Benchmark for PbMn3(PO4)3 (Imma)

Volume. Calculations give 12.6 Å³/atom with r²SCAN+U. Measurements give 12.49 Å³/atom (296 K, diffraction).